According to PBE+D3(BJ), the (100) surface plane of orthorhombic SiO<sub>2</sub> (Pna2<sub>1</sub>, orthorhombic) (5.1 Å film) has an ionization potential of 8.4 eV. In experiments on SiO2 (amorphous), the ionisation energy is 9.4 eV. At the DFT-PBE level, tetragonal Zr<sub>2</sub>Hf<sub>2</sub>Si<sub>4</sub>SeS<sub>3</sub> (I4mm, tetragonal) shows a B<sub>0</sub> of 77 GPa. At the vdW-DF level, tetragonal CuYAs<sub>2</sub> (P4/nmm, tetragonal) (remark: doubtful: it includes the strain energy of another functional's geometry) shows a ΔH<sub>f</sub> of -0.7 eV/atom. At the DFT-r2SCAN level, O<sub>B</sub> in orthorhombic Mo<sub>3</sub>B (Cmcm, orthorhombic) (1 in 6) shows a substitution energy E<sub>sub</sub> of -0.4 eV. At the DFT-PBEsol level, neutral Si<sub>i</sub> in beta-tin Si (32-atom cell) shows a maximum atomic displacement in the host lattice of 0.551 Å. At the DFT-PBEsol level, the (100) surface plane of tetragonal BiYNa (I4/mmm, tetragonal) (4.8 Å film) shows an EA of 2.7 eV. According to DFT-PBEsol, Pt3NiSi4 (Cmc21) has an average DOS within approximately ±0.4 eV of the Fermi level of 0.259 states/eV per atom. According to DFT-PBEsol, Cd2Sb2O7 (Fd-3m) has a lattice parameter along the a axis of 10.33 Å. In experiments on it, a = 10.18 Å (cubic, romeite type). According to SevenNet-l3i5 (machine-learned potential), rutile VO2 (P42/mnm) (remark: doubtful: it relaxed to a cell whose proportions differ from the given one's by over 8%) has a volume per atom of 10 Å³/atom. In experiments on VO2 (P42/mnm), the volume is 9.77 Å³/atom (diffraction). According to DFT-PBEsol, the (11-20) surface plane of hexagonal MoTaC<sub>2</sub> (P-6m2, hexagonal) (4.4 Å film) has an electron work function of 4.3 eV. According to DFT-PBE, the (010) surface plane of orthorhombic FeCo (Cmme, orthorhombic) (8.1 Å film) has an average nearest-neighbor distance of 2.410 Å, a height difference between the highest and lowest nuclei in the film of 6.087 Å and a shortest interatomic distance of 2.380 Å. At the DFT-PBEsol level, Sb<sub>Te</sub> in a sheet of MoTe<sub>2</sub> (12.5% Sb) shows a geometric thickness (center to center of the outermost atoms) of 3.827 Å, a ⟨d<sub>NN</sub>⟩ (dopant site, 3-fold coordination) of 2.766 Å and a relative change in area per atom of -1.765 %. According to DFT-PBEsol, Y2Mn2AlSb (Amm2) has a lowest optical phonon frequency at Γ (imaginary shown as negative) of 102.3 1/cm. At the DFT-PBE level, the (010) surface of Ga3PSb2 (Imm2) (6.3 Å film) shows an average nearest-neighbor distance of 2.506 Å, a height difference between the highest and lowest nuclei in the film of 4.769 Å and a shortest interatomic distance of 2.406 Å. According to DFT-PBE, the (10-10) surface plane of hexagonal ZnLiSb (7.7 Å film) has an average nearest-neighbor distance of 2.609 Å, a height difference between the highest and lowest nuclei in the film of 6.730 Å and a shortest interatomic distance of 2.519 Å. According to revPBE, orthorhombic Al<sub>4</sub>P<sub>3</sub>As (Amm2, orthorhombic) has a theoretical widest band gap in the vicinity of the Fermi level of 1.404 eV and a theoretical HOMO-LUMO gap of 1.404 eV. At the PET-MAD-S 1.6 (machine-learned potential) level, the (11-20) surface of CdSnSbBi (R3m) (9.4 Å film) shows a γ<sub>surf</sub> of 0.4 J/m2. At the SCAN level, the (111) surface plane of cubic Ga<sub>3</sub>Li (Pm-3m, cubic) (9.3 Å film) (remark: doubtful) shows an average DOS within approximately ±0.2 eV of the Fermi level of 0.341 states/eV per atom. At the DFT-PBEsol level, the (110) surface plane of tetragonal MoWGeSi<sub>3</sub> (P4mm, tetragonal) (6.8 Å film) shows an average nearest-neighbor distance of 2.536 Å, a height difference between the highest and lowest nuclei in the film of 5.011 Å and a shortest interatomic distance of 2.489 Å. According to DFT-r2SCAN, trigonal Ti<sub>3</sub>CN<sub>2</sub> (P-3m1, trigonal) has an average DOS within approximately ±0.4 eV of the Fermi level of 0.352 states/eV per atom. At the DFT-PBEsol level, the (100) surface plane of monoclinic MoWSi<sub>4</sub> (C2/m, monoclinic) (15.6 Å film) shows an average DOS within approximately ±0.2 eV of the Fermi level of 0.304 states/eV per atom. According to DFT-PBEsol, the (11-20) surface plane of trigonal AlGaNP (P3m1, trigonal) (5.2 Å film) has an EA of 4.2 eV. At the PET-OMAD-S (machine-learned potential) level, hexagonal Sn<sub>2</sub>KAsBr<sub>2</sub> (P-6m2, hexagonal) shows a second-order elastic constant C<sub>44</sub> of 16.08 GPa, an isotropic Poisson ratio (VRH) of 0.344, a longitudinal wave velocity of the polycrystalline aggregate of 3.086 km/s, a transverse acoustic velocity v<sub>T</sub> in polycrystalline form of 1.503 km/s and a θ<sub>D</sub>^el of 161.9 K. According to DFT-PBE, neutral C<sub>i</sub> in rhombohedral CdZnC<sub>2</sub>O<sub>6</sub> (R-3, rhombohedral) (40-atom cell, from the pure elements) has an energy of formation of 4.1 eV. At the DFT-PBE level, monoclinic Fe<sub>2</sub>CrTiS<sub>4</sub> (P2/m, monoclinic) (remark: doubtful: the average over energy may be far from the value at the Fermi level itself, and can even change the other way) shows a spin polarisation of the electronic states near the Fermi level of -63.36 %. According to DFT-PBEsol, the (110) surface of CrTaO4 (I41md) (7.0 Å film) has an EA of 5.3 eV. At the RPBE level, N<sub>C</sub> in rhombohedral TaZrC<sub>2</sub> (R-3m, rhombohedral) (1 in 14) (remark: doubtful: it includes the strain energy of another functional's geometry) shows a substitution energy E<sub>sub</sub> of -1.3 eV. At the DFT-PBE level, orthorhombic CSi<sub>2</sub> (Imm2, orthorhombic) shows a volume per atom of 13 Å³/atom. At the PET-OMat-S (machine-learned potential) level, the (010) surface plane of orthorhombic Al<sub>2</sub>GaPAs<sub>2</sub> (Imm2, orthorhombic) (18.0 Å film) shows a γ<sub>surf</sub> of 0.7 J/m2. According to DFT-PBEsol, the (111) surface of Fe3Ge (Pm-3m) (4.1 Å film) has an average nearest-neighbor distance of 2.438 Å, a height difference between the highest and lowest nuclei in the film of 2.535 Å and a shortest interatomic distance of 2.399 Å. According to revTPSS, the (110) surface plane of cubic PtTiSi (F-43m, cubic) (10.4 Å film) has an EA of 4.0 eV. According to DFT (LDA), tetragonal NiMgO<sub>2</sub> (P4/mmm, tetragonal) (remark: doubtful) has a highest spin moment of any atom of 0.001 μ_B.